TlHCl in I4/mmm, No. 139 by WC → mh* (harmonic average over directions) 0.780 m₀, C11 17.12 GPa, C12 11.52 GPa, C13 -1.85 GPa, C33 4.49 GPa
BaLaF5 in C2/c by PBEsol → calculated minimum vertical band gap 6.797 eV
Bi2ScLi3 in P-3m1, No. 164 by r2SCAN → volume per atom 21.1 Å^3/atom
Ga2CuAgO4 in P-6m2, No. 187, 4.5 GPa by LDA → calculated bandgap 0.58 eV
PdWTiHf in P4mm, No. 99, lattice fixed to that of HfTiNbPd by HSE06 → density of electronic states g(E) within roughly 0.2 eV on either side of the Fermi level 0.551 states/eV per atom, average vF 4.900 10⁵ m/s
ZnMgO2 in P-6m2, No. 187, +3% biaxial strain parallel to (10-10), zero out-of-plane strain by DD-RSH-CAM → calculated bandgap 4.28 eV [expt.: ZnMgO2 (alloy, P63mc): band gap = 4.5 eV (film)]
trilithium nitride in Pm-3m, No. 221, ε = +2% along [001], all other strain components zero by HSE06 → calculated minimum vertical band gap 2.470 eV
WNbS4 in Amm2, No. 38 by MACE-MPA-0 (machine-learned potential) (remark: doubtful: it includes the strain energy of another functional's geometry) → formation energy from the elements -0.89 eV/atom
La8AgAuAl2 in I4/mmm by TM → density of electronic states g(E) within roughly 0.4 eV on either side of the Fermi level 1.018 states/eV per atom
RhCu2Al3 in Cmmm by MACE-MPA-0 (machine-learned potential) → volume per atom 13.2 Å^3/atom
NiPt7 in Fm-3m, No. 225, +1% isotropic strain within the (001) plane by MEAM (force field) → volume per atom 14.7 Å^3/atom
alpha-titanium in P63/mmc, No. 194, -0.8% uniaxial deformation along [1-100] by PBEsol → volume per atom 16.7 Å^3/atom [expt.: unstrained Ti (P63/mmc): volume = 17.64 Å³/atom (diffraction)]
LiHTe in Ama2 by HSE06 → volume per atom 23.4 Å^3/atom
AlGa2InAs4 in P3m1, No. 156 by GW (G0W0 from HSE06) → calculated minimum vertical band gap 1.378 eV
ZnBa2O3 in Immm, No. 71, lattice fixed to that of Sr2ZnO3 by HSE06 → calculated minimum vertical band gap 1.673 eV
Zn5Cd3O8 in P3m1, No. 156 by HSE03 → calculated bandgap 1.10 eV
V5Ru in Cmmm by PBEsol → density of electronic states g(E) within roughly 0.2 eV on either side of the Fermi level 0.952 states/eV per atom, isotropic shear modulus μ (Hill approximation) 74.38 GPa, Young's modulus E in the Hill approximation 201.3 GPa, Poisson's ratio νH in the Hill approximation 0.353, longitudinal sound velocity vl (polycrystalline) 6.542 km/s, vt (polycrystal) 3.119 km/s
AsOF in Pna21, No. 33, +2% uniaxial deformation along [001] by r2SCAN50 → calculated minimum vertical band gap 8.522 eV
Pt2NiCuAl2 in R3m by PBEsol → density of electronic states g(E) within roughly 0.2 eV on either side of the Fermi level 0.519 states/eV per atom, isotropic shear modulus μ (Hill approximation) 5.57 GPa, Young's modulus E in the Hill approximation 16.50 GPa, C11 153.6 GPa, C12 146.8 GPa, C13 140.0 GPa
CuAuSr2As2 in P-6m2, No. 187 by r2SCAN → formation energy from the elements -0.99 eV/atom
GaAuBi2 in R3m by HSE06 → frequency of the lowest Γ-point optical mode (negative values denote imaginary frequencies) 26.05 cm-1
Sn2Sc6N in Fm-3m, No. 225 by HSE06 → density of electronic states g(E) within roughly 0.2 eV on either side of the Fermi level 0.748 states/eV per atom
ZnAuNd2Si2 in P-6m2, No. 187 by SevenNet-0 (machine-learned potential) (remark: without LO-TO splitting) → highest phonon wavenumber at q = 0 (without LO–TO splitting) 291 cm-1
Sn2NaKBr6 in R3, No. 146 by LAK → calculated bandgap 2.88 eV